r2SCAN+D4 run on CdSb₄Te₇ (P3̄m1, trigonal), (0001)-oriented surface finished: surface energy = 0.14 J/m2
r2SCAN+rVV10 run on CuGa₃As₂Se₂ (P4̄m2, tetragonal) finished: formation energy = -0.49 eV/atom
HSE06+D3 run on β-SeO₂ (Pmc2₁, orthorhombic) finished: volume = 14.1 Å³/atom; vs measured: SeO2 (P42/mbc): volume = 14.58 Å³/atom (139 K, diffraction)
r²SCAN run on Ti3Ta2C4 (C2/m), (101) surface finished: work function = 4.25 eV
Eliashberg theory (on r2SCAN's linear response, with PBEsol's spin-orbit correction) run on Sc₂W₂C₃ (C2/m, monoclinic) finished: Sommerfeld coefficient γ in r2SCAN, with any correction for spin-orbit coupling = 5.96 mJ/(mol K²), superconducting temperature by anisotropic Eliashberg theory in r2SCAN, with any correction for spin-orbit coupling = 0.0 K, electron-phonon coupling λ = 0.33, superconducting temperature by isotropic Eliashberg theory = 0.0 K, product of λ and the phonons' mean square energy in r2SCAN, with any correction for spin-orbit coupling = 639 meV², logarithmic mean energy of the phonons that couple in r2SCAN, with any correction for spin-orbit coupling = 27.0 meV
r²SCAN run on tetragonal Pt₂Si finished: width of the hyperbolic range of photon energy = 0.00 eV, chroma C* = 4, lightness L* = 82, redness a* = 1, yellowness b* = 3, least plasma energy over polarisations = 6.19 eV
AMSET without the carriers' screening of phonons (r2SCAN's bands fitted to HSE06's, with spin-orbit coupling) run on Mg₂Ge₃O₈ (C2/m, monoclinic) finished: share of polar phonons in the pure crystal's scattering of electrons at 900 K = 97 %, ratio of the best axis's peak power factor with electrons at 900 K by AMSET to the worst axis's at that doping = 1.5, peak power factor with electrons at 900 K by AMSET along the best axis = 2.6 μW/(cm K²), conductivity with 10¹⁹ electrons per cm³ at 900 K by AMSET = 18 S/cm, mobility with 10¹⁹ electrons per cm³ at 900 K by AMSET = 11 cm²/(V s)
r2SCAN's bands fitted to HSE06's (with spin-orbit coupling) run on AgCuCdSiSe₄ (I4̄, tetragonal), temperature: 600, bands: hse06, carriers: electrons, doping: 19 finished: band gap of the bands used, in HSE06 with spin-orbit coupling = 1.65 eV
r²SCAN run on CoB (Pnma, orthorhombic) finished: volume = 7.5 Å³/atom; vs measured: volume = 7.86 Å³/atom (diffraction)
r²SCAN run on AgCO3 (C2/c) (remark: the magnetic order is undecided) finished: net magnetic moment = 0.00 μB/atom
r²SCAN run on ordered BeGe₀.₅Si₀.₅N₂ (Pc, monoclinic) finished: electronic permittivity by r2SCAN = 4.58
r2SCAN+rVV10 run on Sc₃SiSe₂ (C2/c, monoclinic) finished: net magnetic moment = 0.00 μB/atom
r2SCAN+U run on Na₂CoGeO₄ (Pmn2₁, orthorhombic) finished: largest atomic moment = 2.49 μB, magnetisation = 0.00 T, lead of parallel spins over the best other order = -1 meV per magnetic atom; vs measured: Na2CoGeO4 (phase not stated): ordered moment = 3 μB (for Co, 1.2 K)
Boltzmann equation in r2SCAN+U run on Li₃Ni₅O₁₀ (P1, triclinic) finished: share of the lattice thermal conductivity that is tunnelling between modes at 300 K by the Boltzmann equation in r2SCAN+U = 7.00 %, mean width of the phonons, as a share of their frequency, at 300 K by the Boltzmann equation in r2SCAN+U = 1.80 %
rev-vdW-DF2 run on Ga₃AsTeSe₂ (Cm, monoclinic) finished: formation energy = -0.41 eV/atom
Boltzmann equation in the hybrid HSE06 run on Sr₉Sn₃N₂ (P3̄m1, trigonal) finished: share of the lattice thermal conductivity that is tunnelling between modes at 300 K by the Boltzmann equation in HSE06 = 14.91 %, mean width of the phonons, as a share of their frequency, at 300 K by the Boltzmann equation in HSE06 = 3.47 %